DFT results

Calculations on triclinic Cu$_4$Ge$_2$Te$_5$Se (space group P1, #1) with r2SCAN meta-GGA yield an electronic density of states near the Fermi level (within about 0.4 eV) of 0.208 states/eV per atom and an excess enthalpy over a mechanical mixture of Cmc21 Cu$_2$GeSe$_3$ and Cmc21 Cu$_2$GeTe$_3$ of 4.576 meV/atom.

With r2SCAN+D3(BJ), we obtain for the (100) surface of Na2CN2 (space group C2/m) (11.8 Å film) a calculated lowest direct bandgap of 3.265 eV.

Calculations on a Si substitutional on In (SiIn) in β-InSe (space group P6$_3$/mmc, #194) (sublattice concentration 1/16) with HSE06+D3(BJ) (remark: doubtful) yield a calculated largest gap near E$_F$ of 0.794 eV. Experiment gives undoped InSe (P63/mmc) a band gap of 1.34 eV (single crystal, 17 K, optical absorption edge).

Calculations on a neutral Zn monovacancy (VZn) in cubic Hg$_2$Zn$_2$OF$_6$ (space group Fd-3m, #227) (44 atoms per supercell) with r2SCAN meta-GGA yield a mean outward displacement of first-shell atoms from the defect site of 0.258 Å and a maximum displacement of a host atom from its unrelaxed position of 0.413 Å.

Calculations on a tetragonal Y$_4$ZnAl$_3$(110) slab (space group P4/mmm, #123) (5.0 Å thick layer) with r2SCAN meta-GGA (remark: doubtful) yield an electronic density of states near the Fermi level (within about 0.2 eV) of 0.723 states/eV per atom.

Calculations on the (10-10) surface of Cs5CuBi2 (space group R-3m) (9.3 Å film) with r2SCAN meta-GGA yield an average distance from each atom to its closest neighbor of 3.273 Å, a film thickness measured between the outermost atomic centers of 10.23 Å and a closest atom–atom distance of 2.488 Å.

With HSE06 hybrid DFT, we obtain for the (11-20) surface of In4N3As (space group P3m1) (5.5 Å film) a calculated bandgap energy of 0.85 eV.

Calculations on an orthorhombic IrCuAl$_2$(110) slab (space group Cmme, #67) (4.3 Å thick layer) with SevenNet-l3i5 (machine-learned potential) yield a surface energy σ of 1.37 J/m².

Calculations on neutral interstitial Se (Se$_{i}$) in monoclinic Pd$_2$AsSe (space group P2$_1$/c, #14) (32 atoms per supercell) with HSE06 hybrid DFT yield an electronic density of states near the Fermi level (within about 0.4 eV) of 0.346 states/eV per atom.

With DFT (PBEsol), we obtain for a tetragonal Ti$_2$TaNi$_2$Al$_5$(101) slab (space group P4/mbm, #127) (5.3 Å thick layer) a surface energy σ of 2.13 J/m².

With r2SCAN meta-GGA, we obtain for a neutral Cr-on-Co antisite defect (CrCo) (site 4 of 4) in rhombohedral Hf$_3$CrCo$_8$ (space group R3m, #160) (36 atoms per supercell) a mean outward displacement of first-shell atoms from the defect site of 0.014 Å and a maximum displacement of a host atom from its unrelaxed position of 0.040 Å.

With r2SCAN meta-GGA, we obtain for tetragonal SrNi$_4$In$_2$ (space group I4/mcm, #140) a cell length a of 7.889 Å, a lattice parameter c of 7.815 Å, a density of 7.538 g cm⁻³, an average distance from each atom to its closest neighbor of 2.577 Å and a closest atom–atom distance of 2.402 Å.

Calculations on a rhombohedral AuCrTe$_2$(11-20) slab (space group R-3m, #166) (7.9 Å thick layer) with AM05 yield an electronic density of states near the Fermi level (within about 0.2 eV) of 0.234 states/eV per atom, a spin polarization ratio near the Fermi energy of 69.59 % and a maximum local spin moment of 3.465 μ_B.

Calculations on monoclinic Ca$_2$LaYAl$_4$Si$_4$ (space group C2/m, #12) with DFT-LDA yield an electronic density of states near the Fermi level (within about 0.4 eV) of 0.426 states/eV per atom.

With HSE06 hybrid DFT, we obtain for trigonal AlIn$_2$B$_3$P$_3$Sb$_3$ (space group P31m, #157) a G$_{Hill}$ of 56.85 GPa, an E$_{VRH}$ of 139.4 GPa, an excess enthalpy over a mechanical mixture of P3m1 InBPSb and P3m1 AlBPSb of -5.121 meV/atom, a Poisson's ratio (Hill) of 0.226, an empirical Vickers hardness estimate of 8.585 GPa and a polycrystalline longitudinal sound velocity of 5.685 km s⁻¹.

With HSE12s+SOC, we obtain for a trigonal HfWSi$_2$C$_4$(11-20) slab (space group P3m1, #156) (8.0 Å thick layer) a calculated bandgap energy of 0.33 eV.

Calculations on neutral interstitial Sn (Sn$_{i}$) in rhombohedral SrMg$_2$Ag$_2$Sn$_2$ (space group R-3m, #166) (28-atom supercell, elemental reference states) with HSE06 hybrid DFT (remark: doubtful: it includes the strain energy of another functional's geometry) yield a defect formation enthalpy ΔH$_f$ of 1.73 eV.

Calculations on monoclinic Ag$_2$Au$_3$In (space group C2, #5) with OFR2 (remark: doubtful: it includes the strain energy of another functional's geometry) yield an excess enthalpy over a mechanical mixture of R32 Ag$_5$In and R32 Au$_5$In of -44.76 meV/atom.

With DFT (PBEsol), we obtain for the (100) surface of CaGa2SiN4 (space group I-42m) (12.3 Å film) an electron affinity (EA) of 4.94 eV.

Calculations on a Nb substitutional on Zr (NbZr) in C15 ZrMo$_2$ (sublattice concentration 1/8) with MACE-MPA-0 (machine-learned potential) yield a substitutional energy of 0.54 eV.

With MVS, we obtain for a Co substitutional on Ti (CoTi) in L12 TiAl$_3$ (space group Pm-3m, #221) (sublattice concentration 1/8) an electronic density of states near the Fermi level (within about 0.4 eV) of 0.428 states/eV per atom.

With HSE06 hybrid DFT, we obtain for KRbCd2Ir2Cl12 (space group C2) a calculated bandgap energy of 3.83 eV.

With DFT (PBEsol), we obtain for a neutral Ag-on-Sn antisite defect (AgSn) (site 2 of 3) in orthorhombic AgSn$_5$ (space group Fmmm, #69) (24 atoms per supercell) an electronic density of states near the Fermi level (within about 0.4 eV) of 0.463 states/eV per atom.

Calculations on trigonal NbW$_3$S$_6$Te$_2$ (space group P3m1, #156) with SCAN+rVV10 yield an electronic density of states near the Fermi level (within about 0.4 eV) of 0.266 states/eV per atom.